{"formula": "URuGa₅", "sg": "P4/mmm, tetragonal", "xc": "DFT (PBEsol)", "remark": "not the ground state; doubtful", "largest spin moment on one atom [μB]": 1.311}
{"formula": "Cs₂LiFeCl₆", "sg": "Fm3̄m, cubic", "xc": "TPSS", "remark": "not the ground state", "largest spin moment on one atom [μB]": 3.908}
{"formula": "CsUAuTe3", "sg": "Cmcm", "xc": "r2SCAN meta-GGA", "remark": "doubtful: the cells may be in different spin or electronic states, so their differences needn't come from the stated change", "largest spin moment on one atom [μB]": 2.245}
{"formula": "LaTiAl2O6", "sg": "P4/mmm", "xc": "HSE06 hybrid DFT", "largest spin moment on one atom [μB]": 0.941}
{"formula": "Fe₃Pd₄Si", "sg": "I4/mmm, tetragonal", "xc": "HISS", "remark": "not the ground state", "largest spin moment on one atom [μB]": 3.704}
{"formula": "MgVO₂", "sg": "C2/m, monoclinic", "xc": "MS-PBEl", "largest spin moment on one atom [μB]": 2.493}
{"formula": "Ca₂ScFe₃O₈", "sg": "Cm, monoclinic", "case": "on the lattice of Ca2ScIn3O8", "xc": "r2SCAN meta-GGA", "largest spin moment on one atom [μB]": 4.055}
{"formula": "Co₃ZnMn₈O₁₆", "sg": "P4̄m2, tetragonal", "xc": "PBE+U", "largest spin moment on one atom [μB]": 3.870}
{"formula": "C18H19Cl2FeN6O3S2", "sg": "Cc", "xc": "LDA+U", "largest spin moment on one atom [μB]": 4.154}
{"formula": "SnZrVS₆", "sg": "P3m1, trigonal", "xc": "rev-vdW-DF2", "largest spin moment on one atom [μB]": 1.141}
{"formula": "fluorite neptunium dioxide", "xc": "LDA (VWN)", "largest spin moment on one atom [μB]": 2.915}
{"formula": "Y₃Ni₄Si₄", "sg": "Immm, orthorhombic", "xc": "DFT (PBE)", "largest spin moment on one atom [μB]": 0.000}
{"formula": "ErOH", "sg": "F4̄3m, cubic", "xc": "LDA (VWN)", "largest spin moment on one atom [μB]": 2.812}
{"formula": "Mn₄Ir₃PtSn₄", "sg": "P4̄3m, cubic", "case": "spins up-up-down-down", "xc": "optPBE-vdW", "largest spin moment on one atom [μB]": 3.612}
{"formula": "La2NiO4", "sg": "I4/mmm", "case": "+4.5% uniaxial strain along [001]", "expt.": "unstrained La2NiO4 (P42/ncm): ordered moment = 1.7 μB (for Ni, roughly)", "xc": "r2SCAN meta-GGA", "remark": "not the ground state", "largest spin moment on one atom [μB]": 1.608, "uniaxial stress, positive in tension [GPa]": 8.379}
{"formula": "AmO2", "sg": "Fm-3m", "case": "+2.25% biaxial strain in the (001) plane", "xc": "HSE06 hybrid DFT", "largest spin moment on one atom [μB]": 4.769, "energy relative to the unstrained cell [meV/atom]": -71.08, "mean in-plane stress, positive in tension [GPa]": 8.594}